Simulation summary

| Crystal | Space group | System | Method | Remark | Result | experiment |
|---|---|---|---|---|---|---|
| SrPdAuSi2 | I-4m2 | +2.4% uniaxial strain along [110] | r2SCAN meta-GGA | without LO-TO splitting | ω_max(Γ) 342 cm⁻¹ | - |
| PbBi2S4 | R-3m, rhombohedral | - | rVV10 | - | frequency of the lowest Γ-point optical mode (negative values denote imaginary frequencies) 30.69 cm⁻¹ | - |
| CaCu | R-3m, rhombohedral | - | vdW-DF2 | doubtful | mean Fermi speed 5.079 10⁵ m/s | - |
| CoNiTe2O2 | P4mm, tetragonal | (001) plane strained biaxially by -2.4% | DFT (PBEsol) | - | frequency of the lowest Γ-point optical mode (negative values denote imaginary frequencies) 45.09 cm⁻¹ | - |
| CS2 | Cmce | at 6 GPa | rVV10 | - | calculated energy band gap 1.76 eV | - |
| BaAuSn | P-6m2, hexagonal | - | DFT (PBEsol) | - | frequency of the lowest Γ-point optical mode (negative values denote imaginary frequencies) 73.02 cm⁻¹ | - |
| InAlAsP | Pmmn, orthorhombic | - | r2SCAN meta-GGA | doubtful: the cells may differ in a second way, such as a distortion that only some of them made, so their differences needn't come from the stated change | near-Fermi-level density of states (DOS, window half-width ≈ 0.2 eV) 0.438 states/eV per atom | - |
| GaAl2N3 | Imm2, orthorhombic | (001) plane strained biaxially by +2% | HSE06 hybrid DFT | - | calculated direct band gap 4.433 eV | GaAl2N3 (alloy, P63mc): band gap 4.87 eV (film, optical transmittance and reflectance) |
| Cu2Sb-type MnAlGe | P4/nmm | -1% biaxial strain in the (110) plane | DFT (PBEsol) | - | calculated energy band gap 0.00 eV | unstrained MnAlGe (P4/nmm): band gap 0 eV (metallic, no gap) |
| CdHg3Zn4S8 | P3m1, trigonal | - | r2SCAN meta-GGA | - | frequency of the lowest Γ-point optical mode (negative values denote imaginary frequencies) 16.19 cm⁻¹ | - |
| MgSnSeO6 | P312, trigonal | - | r2SCANh | - | calculated direct band gap 3.478 eV | - |
| YPtSn | P6_3mc, hexagonal | - | DFT-LDA | - | ΔE_f -1.07 eV per atom | - |
| TlScS2 | P6_3/mmc, hexagonal | - | DFT (PBEsol) | without LO-TO splitting | ω_max(Γ) 360 cm⁻¹ | - |
| cubic indium nitride | - | ε_biax = -4.5% in the (110) plane, all other strains zero | vdW-DF3-opt1 | - | frequency of the lowest Γ-point optical mode (negative values denote imaginary frequencies) 506.1 cm⁻¹ | - |
| Hf4CF3 | Pm-3m, cubic | - | MS0 | - | ΔE_f -0.89 eV per atom | - |
| HgCd3STe3 | R3m, rhombohedral | - | PET-OMat-S (machine-learned potential) | - | frequency of the lowest Γ-point optical mode (negative values denote imaginary frequencies) 21.67 cm⁻¹ | - |
| NaLiK2S2 | C2, monoclinic | - | HSE06 hybrid DFT | - | effective mass of electrons 0.32 m₀ | - |
| YRh2B2C | Fmmm, orthorhombic | - | OFR2 | - | near-Fermi-level density of states (DOS, window half-width ≈ 0.4 eV) 0.366 states/eV per atom | - |
| Ca3Mg3N4 | C2, monoclinic | - | DFT-LDA | - | effective mass of electrons 0.17 m₀ | - |
| HfTi5C3N3 | P4mm, tetragonal | - | PET-MAD-S 1.6 (machine-learned potential) | - | ΔE_f -1.53 eV per atom | - |
| Y4AsTe3 | Cmmm, orthorhombic | - | r2SCAN meta-GGA | - | bulk modulus B_0 66 GPa | - |
| A15 V3Ge | Pm-3n, cubic | [001]–[110] shear strain: +3.6% | SevenNet-0 (machine-learned potential) | - | total energy per atom referenced to zero strain 2.925 meV per atom; shear component of the stress tensor 1.917 GPa | - |
| SrNi2Cd | R-3m, rhombohedral | - | MACE-MPA-0 (machine-learned potential) | - | single-crystal elastic constant C44 14.98 GPa; ν_H 0.329; isotropic aggregate V_P 3.723 km s⁻¹; polycrystalline transverse sound velocity 1.881 km s⁻¹; Debye temperature from elastic constants 223.4 K | - |
| MgP2 | I4_122, tetragonal | - | HLE17 | - | effective mass of electrons 0.30 m₀ | - |
| La2ScGa2 | Immm, orthorhombic | - | HSE06 hybrid DFT | without LO-TO splitting | ω_max(Γ) 203 cm⁻¹ | - |
| RbScO2 | P6_3/mmc, hexagonal | under uniaxial strain of +2% in the [1-100] direction | r2SCAN meta-GGA | - | volume per atom 14.8 Å³ per atom | unstrained RbScO2 (P63/mmc): volume 14.63 Å³/atom (diffraction) |
| Ni3CuSi2 | P6/mmm | - | r2SCAN meta-GGA | - | near-Fermi-level density of states (DOS, window half-width ≈ 0.2 eV) 0.461 states/eV per atom; direction-averaged ω_p 5.343 eV; in-plane Drude plasma frequency 3.922 eV; free-carrier plasma energy in the c direction 7.408 eV; bulk resistivity × MFP, directional mean 11.18 10⁻¹⁶ Ω m²; ρλ perpendicular to the c-axis 16.57 10⁻¹⁶ Ω m² | - |
| NiRh2Ga3 | P4/mmm | - | MS1 | - | ΔE_f -0.62 eV per atom | - |
| K2SnH6 | P-3m1, trigonal | - | r2SCAN+D3(BJ) | - | effective mass of electrons 0.40 m₀ | - |
| Au3VSe4 | P-43m, cubic | ε_biax = +1.5% in the (110) plane, all other strains zero | HSE06 hybrid DFT | - | calculated energy band gap 1.15 eV | - |
| Rb4ZnAs2 | R-3m, rhombohedral | - | r2SCAN meta-GGA | - | effective mass of electrons 0.26 m₀ | - |
| calcium trisulfide | Aea2, orthorhombic | at the lattice parameters of SrS3 | DFT (PBEsol) | doubtful | ε_∞ (isotropic average) 5.984; long-wavelength refractive index n_∞ averaged over polarisation directions 2.446 | - |